1. Al3InAsSb3 in Cm: HSE volume 29 A^3/atom
2. 2H-tungsten(IV) selenide, -0.5% strain applied along the [112̄0] axis: rev-vdW-DF2 volume 20 A^3/atom; vs experiment: unstrained WSe2 (P63/mmc): volume = 20.15 Å³/atom (diffraction)
3. AuPd2Zn in I4/mmm: r2SCAN+rVV10+SOC volume 15 A^3/atom
4. monoclinic K₂RbTlI₄ in P2/m: PET-OMat-S (machine-learned potential) volume 48 A^3/atom
5. trigonal Li₂TeBr₆ in P3̄1m: rVV10 volume 28 A^3/atom
6. tetragonal Sc₆CuAuIn₄ in I4/mmm: HSE12 volume 21 A^3/atom
7. monoclinic Cs₂TiF₄Cl₂ in C2/m, +0.8% (001) biaxial strain: GGA-PBEsol volume 27 A^3/atom
8. tetragonal Rh₅Cu in P4/mmm, pressurized to 8 GPa: GGA-PBEsol volume 13 A^3/atom
9. rhombohedral ordered Cs₀.₅RbNa₁.₅Sb in R3̄m: revTPSS volume 44 A^3/atom
10. tetragonal Ag₃Cu in I4/mmm: GGA-PBEsol volume 15 A^3/atom
11. trigonal Ti₃PtZn₂ in P3̄m1: SOGGA11 volume 16 A^3/atom
12. HfZr2SiO8 in I-42m, at 15 GPa: r²SCAN volume 10 A^3/atom
13. monoclinic BaSnAs in P2₁/m: HISS volume 32 A^3/atom
14. orthorhombic ordered Ge₀.₅Si₀.₅O₂ in Cmmm: rMS-RPBEl volume 9 A^3/atom
15. monoclinic SnPbGeTe₃ in Cc: r²SCAN volume 33 A^3/atom
16. tetragonal ordered Zr₂Ge₀.₅Si₀.₅ in I422, -4.5% (100) biaxial strain: HISS volume 18 A^3/atom